DFT results

Within r2SCAN, BaSnO3 (R-3c) (remark: doubtful) is found to have a V/N of 14 Å³ per atom. Experimentally, BaSnO3 (Pm-3m) has a volume of 13.87 Å³/atom (diffraction).

rock-salt GaTe (Fm-3m, cubic) (uniaxially strained by -2% along [111]) was studied in PBEsol (remark: without LO-TO splitting), where its maximum zone-center phonon frequency (no LO-TO splitting) equals 96 cm-1. Measurements on unstrained GaTe (C2/m) find a highest zone-centre phonon of 284 cm⁻¹ (Raman scattering).

Within HSE06, WCoPt (Imm2, orthorhombic) (uniaxially strained by +2% along [010]) is found to have a density of states N(E) averaged over approximately EF ± 0.2 eV of 0.456 states/eV per atom, an average Fermi velocity of 6.728 10⁵ m/s, a ΔE vs. the undeformed cell of 4.208 meV/atom and a uniaxial stress σ (positive in tension) of 5.057 GPa.

Within MS0, IrAu2 (I4/mmm) is found to have a density of states N(E) averaged over approximately EF ± 0.2 eV of 1.078 states/eV per atom, an average Fermi velocity of 3.327 10⁵ m/s, a spin polarisation near the Fermi level of -0.89 % and a largest single-site spin moment (m_max) of 0.149 Bohr magnetons.

CaO (P6_3/mmc, hexagonal) (+1.5% biaxial strain parallel to (0001)) was studied in PBEsol, where its calculated minimum direct band gap equals 3.293 eV. Experimentally, unstrained CaO (NaCl type, Fm-3m) has a smallest direct gap of 6.88 eV (single crystal, 2 K, direct gap at X point).

Si5C (I-4m2, tetragonal) (using the Ge5C cell parameters) was studied in PBEsol, where its density of states N(E) averaged over approximately EF ± 0.2 eV equals 0.045 states/eV per atom.

Within MS2, ScW2Al4 (I4/mmm, tetragonal) is found to have a density of states N(E) averaged over approximately EF ± 0.2 eV of 0.459 states/eV per atom.

TiTa2AlC2 (P6_3/mmc, hexagonal) (using the TiMo2AlC2 cell parameters) was studied in WC, where its density of states N(E) averaged over approximately EF ± 0.4 eV equals 0.258 states/eV per atom.

CsMgBr3 (P6_3/mmc, hexagonal) was studied in r2SCAN (remark: without LO-TO splitting), where its maximum zone-center phonon frequency (no LO-TO splitting) equals 327 cm-1.

Within PBEsol, LiRhS2 (P-3m1, trigonal) (remark: doubtful) is found to have an average electronic part of the relative permittivity of 14.65 and a long-wavelength index of refraction (isotropic average) of 3.828.

Within PET-OMat-S (machine-learned potential), FeCo2Pd (P4mm, tetragonal) is found to have a lowest q = 0 optical phonon frequency ν_opt (minus sign if imaginary) of 108.0 cm-1.

Within vdW-DF3-opt1, In4AlAs4Sb (R3m, rhombohedral) is found to have a ΔHf of -0.2 eV per atom.

Sr2TaNbO7 (Cm, monoclinic) (-1.5% biaxial strain parallel to (001)) was studied in SevenNet-l3i5 (machine-learned potential), where its ΔE vs. the undeformed cell equals 2.052 meV/atom and its avg. in-plane stress (+ = tension) equals -1.224 GPa.

Within LDA, hexagonal BaBr2 (uniaxially strained by +3% along [1-100]) is found to have a V/N of 32 Å³ per atom. Experiment gives unstrained BaBr2 (Pnma) a volume of 33.90 Å³/atom (diffraction).

Within HSE06, TiWRhAl3 (Amm2) is found to have a calculated bandgap of 0.0 eV.

LuNi2Si2 (I4/mmm, tetragonal) (uniaxially strained by -1% along [100]) was studied in PET-OMat-S (machine-learned potential), where its lowest q = 0 optical phonon frequency ν_opt (minus sign if imaginary) equals 135.7 cm-1.

Within HSE06, β-Ga2O3 is found to have a calculated bandgap of 4.1 eV. Measurements on it find a band gap of 4.8 eV.

Ti2RhN (R-3m) was studied in WC, where its calculated bandgap equals 0.0 eV.

Within HSE06, BaSnS2 (P2_1/m, monoclinic) is found to have a calculated minimum direct band gap of 1.298 eV. Experimentally, BaSnS2 (monoclinic, P21/c) has a band gap of 2.4 eV.

Within r2SCAN, Ti4Fe (I4/m) is found to have a density of states N(E) averaged over approximately EF ± 0.2 eV of 1.213 states/eV per atom.

HfTeH2 (R3m, rhombohedral) was studied in HISS, where its calculated bandgap equals 1.1 eV.

Within LDA, ZnSnTe2 (R-3m, rhombohedral) is found to have a V/N of 26 Å³ per atom.

YCo2Si2 (I4/mmm, tetragonal) (using the YAu2Si2 cell parameters) was studied in HSE06, where its net spin moment equals 0.6 μ_B/atom.

Within PBEsol, RbAu3Te2 (P-3m1) is found to have a V/N of 32 Å³ per atom.